{"compound": "KSi3P3", "space_group": "Cmc2_1", "system": "spin-paired calculation", "method": "r²SCAN+rVV10", "formation energy [eV per atom]": -0.4}
{"compound": "CuSiBSe4", "space_group": "I-4", "method": "r2SCAN meta-GGA", "formation energy [eV per atom]": -0.3}
{"compound": "BaLa3Pr2Ni6", "space_group": "P21/m", "method": "r2SCAN meta-GGA", "formation energy [eV per atom]": -0.2}
{"compound": "Eu2O2I", "space_group": "P-3m1", "method": "r2SCAN meta-GGA", "formation energy [eV per atom]": -2.9}
{"compound": "TlBi2O2Cl5", "space_group": "C2221", "method": "HSE06+D3", "formation energy [eV per atom]": -1.1}
{"compound": "V2Mo2O11", "space_group": "P-1", "method": "r²SCAN+rVV10", "formation energy [eV per atom]": -2.3}
{"compound": "SmErRh2Ga4", "space_group": "Amm2", "method": "r2SCAN meta-GGA", "formation energy [eV per atom]": -0.8}
{"compound": "ErCu2Ga2", "space_group": "I4/mmm", "method": "r2SCAN meta-GGA", "formation energy [eV per atom]": -0.5}
{"compound": "1T-TiS2", "space_group": "P-3m1", "method": "vdW-DF-cx", "formation energy [eV per atom]": -1.4, "expt.": "formation enthalpy = -407.1 kJ/mol (A (low-temperature solid), 298 K)"}
{"compound": "Ba(OH)2·H2O", "space_group": "Pmc2_1", "method": "r2SCAN meta-GGA", "formation energy [eV per atom]": -1.6, "expt.": "Ba(OH)2(H2O) (phase not stated): formation enthalpy = -298.4 kcal/mol (298 K)"}
{"compound": "Ti2Cd3", "space_group": "P-3m1", "method": "r²SCAN+rVV10", "formation energy [eV per atom]": 0.0}
{"compound": "FrHf2N3", "space_group": "P-3m1", "method": "r²SCAN+rVV10", "formation energy [eV per atom]": -1.5}
{"compound": "Fe4RuSi5", "space_group": "P4/mmm", "method": "r2SCAN meta-GGA", "formation energy [eV per atom]": -0.3}
{"compound": "WTc6Pt", "space_group": "Fm-3m", "method": "r²SCAN+rVV10", "formation energy [eV per atom]": 0.0}
{"compound": "CsAgBeS2", "space_group": "Cmme", "method": "r2SCAN meta-GGA", "formation energy [eV per atom]": -1.0}
{"compound": "Mo2CuAl5H", "space_group": "Pmm2", "method": "r2SCAN meta-GGA", "formation energy [eV per atom]": -0.2}
{"compound": "RbSnBr2Cl", "space_group": "Pnma", "method": "r²SCAN+rVV10", "formation energy [eV per atom]": -1.4}
{"compound": "CsCdP3O9", "space_group": "Pnma", "method": "r2SCAN meta-GGA", "formation energy [eV per atom]": -2.3}
{"compound": "PtIn3", "space_group": "P4_2/mnm", "method": "GGA-PBE", "formation energy [eV per atom]": -0.2}
{"compound": "LaIr2B2", "space_group": "Fddd", "method": "r2SCAN meta-GGA", "formation energy [eV per atom]": -0.8}
{"compound": "Na2SiTeO6", "space_group": "P-1", "method": "r2SCAN meta-GGA", "formation energy [eV per atom]": -1.9}
{"compound": "KTl3UO5", "space_group": "P2_1/m", "method": "r2SCAN meta-GGA", "formation energy [eV per atom]": -2.0}
{"compound": "La3Al2Ge2", "space_group": "Immm", "method": "GGA-PBE", "formation energy [eV per atom]": -0.7}
{"compound": "LaGa2", "space_group": "P4/nmm", "method": "GGA-PBE", "formation energy [eV per atom]": -0.6, "expt.": "LaGa2 (P6/mmm): formation enthalpy = -207.6 kJ/mol, or -0.7172 eV/atom (298 K, direct synthesis calorimetry)"}